formula	space group	system	method	remark	result	expt.
tetragonal SrYGa<sub>4</sub>	I-4m2	-	DFT (PBEsol)	-	formation energy -0.6 eV per atom	-
tetragonal Ca<sub>2</sub>PtH<sub>4</sub>	I4/mmm	-	PET-OMat-S (machine-learned potential)	without LO-TO splitting	highest zone-center phonon frequency 2010 cm⁻¹	-
trigonal InSnSb	P3m1	uniaxially strained by -1.5% along [0001]	HSEsol+SOC	-	density of states within about 0.2 eV of the Fermi level 0.306 states/eV per atom; energy relative to the unstrained cell 0.910 meV/atom; uniaxial stress, positive in tension -0.556 GPa	-
cubic Ag<sub>2</sub>SnSb	Fm-3m	-	MACE-MPA-0 (machine-learned potential)	-	lowest optical phonon at the zone centre (negative if imaginary) 50.49 cm⁻¹	-
chalcopyrite CGSe	-	-	optB88-vdW	-	volume 23 Å³ per atom	volume = 21.76 Å³/atom (293 K, diffraction)
orthorhombic Sc<sub>2</sub>AgGa<sub>3</sub>	Pmm2	at a pressure of 12 GPa	r2SCAN meta-GGA	-	change in volume -10.10 %	-
trigonal SrV<sub>2</sub>PdS<sub>8</sub>	P-3	-	DFT (PBEsol)	-	shear modulus (Hill average) 19.69 GPa; Young's modulus (Hill average) 51.20 GPa; elastic constant C11 65.24 GPa; elastic constant C12 30.05 GPa; elastic constant C13 32.04 GPa	-
Fr2KLuI6	Fm-3m	-	DFT-LDA	-	Poisson's ratio (Hill average) 0.353	-
tetragonal LiRuBr<sub>4</sub>	I-4	-	HSE06 hybrid DFT	-	density 3.442 g/cm³; mean distance to the nearest neighbour 2.417 Å; lattice constant a 5.867 Å; lattice constant c 11.99 Å; mean distance from the Ru site to its 4 nearest neighbours 2.389 Å	-
rhombohedral HgGa<sub>4</sub>P<sub>4</sub>Se	R3m	-0.75% biaxial strain parallel to (0001)	HSE06 hybrid DFT	-	computed smallest direct gap 1.657 eV; energy relative to the unstrained cell 1.309 meV/atom; mean in-plane stress, positive in tension -1.299 GPa	-
tetragonal Cu<sub>3</sub>Ni	I4/mmm	-	r2SCAN-L	-	volume 11 Å³ per atom	-
monoclinic YInSi<sub>2</sub>O<sub>7</sub>	C2	-	r2SCAN meta-GGA	-	computed band gap 4.4 eV	-